First-principles data

formula	theory	theoretical largest gap near E<sub>F</sub> [eV]	theoretical energy of the lowest unoccupied state relative to the highest occupied state [eV]	experiment
CuAu-ordered Ga<sub>2</sub>PAs	DFT-LDA	1.050	1.050	Ga2PAs (alloy, F-43m): band gap = 2.0 eV (300 K)